Simulation summary

## rock-salt hafnium nitride in Fm-3m, cubic
r2SCAN results
e-ph coupling constant: 0.964
electron mean free path at 300 K: 4.326 nm

## cubic zirconium nitride
r2SCAN results
e-ph coupling constant: 0.838
electron mean free path at 300 K: 4.778 nm
measured: electron–phonon coupling constant = 0.67

## C15 YIr2
PBEsol results
e-ph coupling constant: 0.311
electron mean free path at 300 K: 4.039 nm

## titanium trialuminide in Cmmm, orthorhombic, keeping the CuAl3 lattice
PBEsol results
e-ph coupling constant: 0.299
electron mean free path at 300 K: 10.80 nm

## B2 MgRh
PBEsol results
e-ph coupling constant: 0.184
electron mean free path at 300 K: 16.11 nm

## B32 lithium aluminide
r2SCAN results
e-ph coupling constant: 0.221
electron mean free path at 300 K: 15.57 nm

## W2AgPt in Pmm2, on the lattice of W2IrPt
PBEsol results
e-ph coupling constant: 0.300
electron mean free path at 300 K: 7.885 nm

## rutile-type ruthenium dioxide, +0.75% [110] uniaxial strain
PBEsol results
e-ph coupling constant: 1.127
electron mean free path at 300 K: 4.241 nm

## rock-salt scandium monosulfide in Fm-3m, cubic
PBEsol results
remark: doubtful
e-ph coupling constant: 0.786
measured: electron–phonon coupling constant = 0.61 (rocksalt, ceramic, by McMillan's formula, specific heat with McMillan formula)

## CsCl-type LiMg
r2SCAN results
e-ph coupling constant: 0.316
electron mean free path at 300 K: 16.61 nm

## CaF2-type platinum dialuminide, biaxially strained by +1.5% in the (110) plane
r2SCAN results
e-ph coupling constant: 0.443
electron mean free path at 300 K: 12.82 nm

## rock-salt tantalum carbide in Fm-3m, cubic
r2SCAN results
e-ph coupling constant: 0.976
electron mean free path at 300 K: 3.641 nm
measured: electron–phonon coupling constant = 0.65 (rock salt, powder, by McMillan's formula, specific heat and Tc with McMillan formula)

## B19 MoIr
PBEsol results
e-ph coupling constant: 0.467
electron mean free path at 300 K: 7.815 nm

## Hf in Fm-3m
PBEsol results
e-ph coupling constant: 1.098
electron mean free path at 300 K: 2.363 nm
measured: Hf (P63/mmc): electron–phonon coupling constant = 0.34 (by McMillan's formula, from Tc and Debye temperature, mu* = 0.13)

## hcp cadmium, biaxially strained by +0.75% in the (10-10) plane
PBEsol results
e-ph coupling constant: 0.501
electron mean free path at 300 K: 14.31 nm
measured: unstrained Cd (P63/mmc): electron–phonon coupling constant = 0.38 (by McMillan's formula, inverted McMillan formula from Tc and the Debye temperature)

## gamma-molybdenum monocarbide in P-6m2, hexagonal, -1.5% [11-20] uniaxial strain
PBEsol results
e-ph coupling constant: 0.175
electron mean free path at 300 K: 23.63 nm
measured: unstrained MoC (phase not stated): electron–phonon coupling constant = 0.67

## IrSn2 in Fm-3m
PBEsol results
e-ph coupling constant: 0.494
electron mean free path at 300 K: 8.125 nm

## fluorite-type CoSi2 in Fm-3m, at 20 GPa
PBEsol results
e-ph coupling constant: 0.332
electron mean free path at 300 K: 13.40 nm

## B2 LuAg
PBEsol results
e-ph coupling constant: 0.282
electron mean free path at 300 K: 9.015 nm

## AlB2-type TiB2 in P6/mmm
PBEsol results
e-ph coupling constant: 0.115
electron mean free path at 300 K: 41.07 nm

## D022 NbAl3 in I4/mmm, +2% uniaxial strain along [110]
r2SCAN results
remark: doubtful
e-ph coupling constant: 0.078
electron mean free path at 300 K: 47.77 nm

## ZrTaSi in Ima2
r2SCAN results
e-ph coupling constant: 0.364
electron mean free path at 300 K: 5.695 nm

## B2 MgY in Pm-3m, cubic
PBEsol results
e-ph coupling constant: 0.540
electron mean free path at 300 K: 2.668 nm

## WTaC2 in Imm2, orthorhombic
PBEsol results
e-ph coupling constant: 0.622
electron mean free path at 300 K: 3.628 nm